Q: What does DFT-PBEsol give for tetragonal rutile SnO2 (Pnnm starting model)?
A: The theoretical density is 6.830 g cm⁻³, the average nearest-neighbor distance ⟨dNN⟩ is 2.067 Å, the a is 4.773 Å, the lattice constant c is 3.217 Å and the closest interatomic contact involving tin is 2.067 Å.
Measurements on SnO2 (P42/mnm) find a density of 6.99 g/cm³ (cassiterite, gem-quality mineral) and a = 4.718, c = 3.161 Å (cassiterite).

Task: estimate the DFT-PBEsol result for NbVC [P3m1].
Answer: theoretical density 7.043 g cm⁻³, average nearest-neighbor distance ⟨dNN⟩ 2.076 Å, a 2.999 Å, lattice constant c 4.719 Å and mean bond length between the Nb site and its 3 nearest neighbours 2.168 Å

Q: What does DFT-PBEsol give for ScGaAl2N4 [I-4]?
A: The theoretical density is 4.025 g cm⁻³, the average nearest-neighbor distance ⟨dNN⟩ is 1.929 Å, the a is 4.548 Å, the lattice constant c is 8.964 Å and the mean bond length between the Sc site and its 4 nearest neighbours is 2.069 Å.

Q: What does DFT-PBEsol give for In2SbP [P-4m2]?
A: The theoretical density is 5.329 g cm⁻³, the average nearest-neighbor distance ⟨dNN⟩ is 2.642 Å, the P–neighbour distance averaged over the 4 closest atoms is 2.597 Å and the Sb–neighbour distance averaged over the 4 closest atoms is 2.778 Å.

Task: estimate the DFT-PBEsol result for RbLaO2 [R-3m].
Answer: theoretical density 5.517 g cm⁻³, average nearest-neighbor distance ⟨dNN⟩ 2.576 Å, a 3.711 Å, lattice constant c 19.41 Å and mean bond length between the Rb site and its 6 nearest neighbours 2.971 Å
Experimentally, it has a = 3.739, c = 19.64 Å (diffraction).

Task: estimate the DFT-PBEsol result for CdZnS2 [P-4m2].
Answer: theoretical density 4.592 g cm⁻³, average nearest-neighbor distance ⟨dNN⟩ 2.382 Å, a 3.932 Å, lattice constant c 5.657 Å and mean bond length between the Zn site and its 4 nearest neighbours 2.340 Å

Task: estimate the DFT-PBEsol result for GaAlN2 [P3m1].
Answer: theoretical density 4.743 g cm⁻³, average nearest-neighbor distance ⟨dNN⟩ 1.911 Å, a 3.147 Å, lattice constant c 10.18 Å and mean bond length between the Ga site and its 4 nearest neighbours 1.938 Å

Task: estimate the DFT-PBEsol result for In [I4/mmm] (+1.5% biaxial strain in the (001) plane).
Answer: theoretical density 7.373 g cm⁻³, average nearest-neighbor distance ⟨dNN⟩ 3.274 Å and out-of-plane strain normal to (001) -1.940 %
As measured, unstrained In (distorted ccp, I4/mmm) has a density of 7.31 g/cm³.

Q: What does DFT-PBEsol give for In3AlP4 [P3m1]?
A: The theoretical density is 4.270 g cm⁻³, the average nearest-neighbor distance ⟨dNN⟩ is 2.473 Å, the a is 4.074 Å, the lattice constant c is 13.40 Å and the mean bond length between the In site and its 4 nearest neighbours is 2.526 Å.

Q: What does DFT-PBEsol give for NaBiS2 [R-3m]?
A: The theoretical density is 5.244 g cm⁻³, the average nearest-neighbor distance ⟨dNN⟩ is 2.841 Å, the a is 4.013 Å, the lattice constant c is 20.16 Å and the mean bond length between the Bi site and its 6 nearest neighbours is 2.819 Å.

Task: estimate the DFT-PBEsol result for cubic GaP (+1.6% equibiaxial strain in (001)).
Answer: theoretical density 4.091 g cm⁻³, average nearest-neighbor distance ⟨dNN⟩ 2.368 Å, minimum first-shell distance around Ga 2.368 Å, longest Ga bond length in the first coordination shell 2.368 Å and out-of-plane strain normal to (001) -1.454 %
As measured, unstrained GaP (cubic -43m, F-43m) has a density of 4130 kg/m³.

Q: What does DFT-r2SCAN give for ZrC2 [P6/mmm]?
A: The theoretical density is 6.491 g cm⁻³, the average nearest-neighbor distance ⟨dNN⟩ is 2.067 Å, the a is 3.221 Å, the lattice constant c is 3.281 Å and the mean bond length between the C site and its 3 nearest neighbours is 1.860 Å.

Q: What does DFT-PBEsol give for Mo2Al3 [I4/mmm]?
A: The theoretical density is 5.993 g cm⁻³, the average nearest-neighbor distance ⟨dNN⟩ is 2.636 Å, the a is 3.308 Å, the lattice constant c is 13.82 Å and the mean bond length between the Mo site and its 10 nearest neighbours is 2.710 Å.

Q: What does DFT-PBEsol give for IrRu5 [P-6m2]?
A: The theoretical density is 14.36 g cm⁻³, the average nearest-neighbor distance ⟨dNN⟩ is 2.627 Å, the a is 2.697 Å, the lattice constant c is 12.80 Å and the mean bond length between the Ir site and its 12 nearest neighbours is 2.688 Å.

Q: What does DFT-PBEsol give for YCo2Si2 [I4/mmm]?
A: The theoretical density is 6.148 g cm⁻³, the average nearest-neighbor distance ⟨dNN⟩ is 2.394 Å, the a is 3.833 Å, the lattice constant c is 9.671 Å and the mean bond length between the Y site and its 16 nearest neighbours is 3.033 Å.
As measured, YCo2Si2 (I4/mmm) has a = 3.888, c = 9.734 Å (powder, X-ray diffraction).

Task: estimate the DFT-PBEsol result for Cs4I3Br [Im-3m].
Answer: theoretical density 4.651 g cm⁻³, average nearest-neighbor distance ⟨dNN⟩ 3.860 Å, a 8.915 Å, Br–neighbour distance averaged over the 8 closest atoms 3.860 Å and I–neighbour distance averaged over the 8 closest atoms 3.860 Å

Q: What does DFT-PBEsol give for marcasite-type FeP2 [Pnnm]?
A: The theoretical density is 5.301 g cm⁻³, the average nearest-neighbor distance ⟨dNN⟩ is 2.215 Å, the a is 4.923 Å, the lattice parameter b is 5.584 Å, the lattice constant c is 2.684 Å and the mean bond length between the Fe site and its 6 nearest neighbours is 2.225 Å.
Measurements on it find a density of 5.11 g/cm³ (loellingite, 298 K) and a = 4.99 Å (oP6, on the paper's own axes).

Q: What does DFT-PBEsol give for TlBiTe2 [R-3m]?
A: The theoretical density is 8.221 g cm⁻³, the average nearest-neighbor distance ⟨dNN⟩ is 3.188 Å, the a is 4.501 Å, the lattice constant c is 23.09 Å and the mean bond length between the Bi site and its 6 nearest neighbours is 3.141 Å.
As measured, TlBiTe2 (R-3m) has a density of 8.06 g/cm³ (rhombohedral, experimental density) and a = 4.509, c = 23.13 Å (F5_1).

Q: What does DFT-PBEsol give for Zn4TeS3 [P-43m]?
A: The theoretical density is 4.737 g cm⁻³, the average nearest-neighbor distance ⟨dNN⟩ is 2.378 Å, the a is 5.541 Å, the Te–neighbour distance averaged over the 4 closest atoms is 2.546 Å and the S–neighbour distance averaged over the 4 closest atoms is 2.355 Å.

Task: estimate the DFT-PBEsol result for D022 InPd3.
Answer: theoretical density 11.52 g cm⁻³, average nearest-neighbor distance ⟨dNN⟩ 2.773 Å, a 4.083 Å, lattice constant c 7.506 Å and mean bond length between the In site and its 12 nearest neighbours 2.811 Å
Experimentally, it has a = 4.1, c = 7.476 Å.

Q: What does DFT-r2SCAN give for antifluorite Rb2Se [Fm-3m] (+1.2% equibiaxial strain in (001))?
A: The theoretical density is 3.134 g cm⁻³, the average nearest-neighbor distance ⟨dNN⟩ is 3.504 Å, the minimum first-shell distance around Rb is 3.504 Å, the longest Rb bond length in the first coordination shell is 3.504 Å and the out-of-plane strain normal to (001) is -0.934 %.
As measured, unstrained Rb2Se (cubic, Fm-3m) has a density of 3.22 g/cm³ (298 K).

Q: What does DFT-PBEsol give for zinc-blende InP [F-43m] (+3% axial strain in the [001] direction)?
A: The theoretical density is 4.737 g cm⁻³, the average nearest-neighbor distance ⟨dNN⟩ is 2.552 Å, the minimum first-shell distance around In is 2.552 Å, the longest In bond length in the first coordination shell is 2.552 Å and the average strain perpendicular to the loading direction is -1.038 %.
Experimentally, unstrained InP (F-43m) has a density of 4.787 g/cm³ (300 K).

Task: estimate the DFT-PBEsol result for antiperovskite Ca3NSb.
Answer: theoretical density 3.818 g cm⁻³, average nearest-neighbor distance ⟨dNN⟩ 2.605 Å, a 4.811 Å and mean bond length between the Sb site and its 12 nearest neighbours 3.402 Å
Measurements on it find a = 4.854 Å (cubic antiperovskite).

Q: What does DFT-PBEsol give for hexagonal NiSe?
A: The theoretical density is 7.755 g cm⁻³, the average nearest-neighbor distance ⟨dNN⟩ is 2.464 Å, the a is 3.651 Å, the lattice constant c is 5.107 Å and the mean bond length between the Se site and its 6 nearest neighbours is 2.464 Å.
In the lab, it shows a density of 7.2 g/cm³ (hexagonal, 298 K) and a = 3.661, c = 5.356 Å (NiAs type (β), 293 K, Ni-rich phase boundary, cooled from 550 °C, X-ray powder diffraction).